First-principles data

HSEsol predicts that orthorhombic Zr2TiSiO8 [Cmm2, No. 35] has a calculated E_g of 3.67 eV. DFT-PBEsol predicts that tetragonal Au2Mn [I4/mmm, No. 139] (+1.6% biaxial strain in the (001) plane) has a calculated E_g of 0.00 eV. DFT-PBEsol predicts that trigonal In2AlAsBi2 [P3m1, No. 156] (at 2 GPa) has a near-Fermi-level density of states (DOS, window half-width ≈ 0.2 eV) of 0.074 states/eV per atom. DFT-PBE gives Y2CrMnO6 [P-6m2] (-2.4% biaxial strain in the (10-10) plane) a net spin moment of 0.70 μB/atom. DFT-PBE predicts that rhombohedral ordered MgSn0.5Ge0.5O3 [R3, No. 146] has a calculated E_g of 2.33 eV. LDA+U gives monoclinic VTiO4 [Pc, No. 7] (+1% uniaxial strain along [001]) a maximum site-projected spin moment of 1.011 μ_B. rigid-ion Morse (force field) predicts that Ba2ZrSnO6 [P4/mmm] (-0.5% uniaxial strain along [100]) has an E(ε) − E(0) of 0.326 meV/atom and a uniaxial stress (+ tensile, − compressive) of -1.462 GPa. DFT (r2SCAN) predicts that tetragonal ordered Hf0.5Zr0.5C [P4/mmm, No. 123] has a ΔH_f of -1.12 eV per atom. SCAN gives monoclinic ordered Hf0.5Zr0.5O2 [Pc, No. 7] (-0.8% biaxial strain in the (001) plane) a harmonic average of the effective mass of holes over crystal directions of 1.919 m₀. DFT-PBEsol predicts that D022 tantalum trialuminide has a density of 6.971 g/cc, an average nearest-neighbor distance ⟨d_NN⟩ of 2.709 Å, a length of lattice vector a of 3.831 Å, a unit cell dimension c of 8.501 Å and a mean Ta-site bond distance (CN = 12) of 2.810 Å. When it is measured, the density is 7.02 g/cm³ (298 K) and a = 3.839, c = 8.535 Å (D022). DFT-PBE predicts that Hf4CN3 [Pmmm] (-2.4% uniaxial strain along [001]) has a length of lattice vector a of 3.264 Å, a length of lattice vector b of 4.561 Å, a unit cell dimension c of 6.308 Å, a density of 13.58 g/cc, an average nearest-neighbor distance ⟨d_NN⟩ of 2.260 Å and a shortest center-to-vertex distance in the Hf coordination polyhedron of 2.253 Å. DFT-PBE gives 10H-zinc monosulfide [P6_3mc, No. 186] (+1.2% uniaxial strain along [0001]) an E(ε) − E(0) of 1.020 meV/atom and a uniaxial stress (+ tensile, − compressive) of 1.362 GPa. hybrid DFT (HSE06) gives Sn4GeSi7 [Pm] a calculated direct gap E_g,dir of 0.808 eV. PW91 gives monoclinic ordered SnGe1.5Si0.5N4 [Cm, No. 8] an effective mass of electrons of 0.17 m₀. rev-vdW-DF2 gives cubic ordered Cd0.25Zn0.75Te [P-43m, No. 215] a volume per atom of 31.2 Å3/atom. DFT-PBEsol gives rhombohedral BeCd3S3Se [R3m, No. 160] (+1.5% shear strain between [1-100] and [11-20]) an E(ε) − E(0) of 0.429 meV/atom and a shear component of the stress tensor of 0.392 GPa. DFT-PBEsol predicts that tetragonal W2Ta [I4/mmm, No. 139] has a ΔH_f of -0.11 eV per atom. hybrid DFT (HSE06) predicts that tetragonal SnTiPb2O6 [P4/mmm, No. 123] (on the lattice of Ba2TiSnO6) has a calculated E_g of 3.09 eV. LDA+U gives monoclinic ordered Hf0.75Ti0.25S2 [P2/m, No. 10] (remark: doubtful) an effective mass of electrons of 0.57 m₀. SevenNet-0 (machine-learned potential) gives MgZnV2F10 [C2] a volume per atom of 13.2 Å3/atom. rVV10 predicts that hexagonal ordered W0.5Mo0.5Se2 [P-6m2, No. 187] has a minimum optical phonon frequency ω_min at the Γ point (imaginary modes negative) of 22.45 cm-1. DFT (r2SCAN) gives cubic Mn3Cr4YO12 [Im-3, No. 204] a net spin moment of 1.20 μB/atom. optB88-vdW gives B2 AgMg a volume per atom of 18.3 Å3/atom. In experiments on it, the volume is 16.85 Å³/atom (diffraction). DFT (LDA) gives monoclinic IrOsSe4 [P2/m, No. 10] (at 3 GPa) a near-Fermi-level density of states (DOS, window half-width ≈ 0.2 eV) of 0.957 states/eV per atom.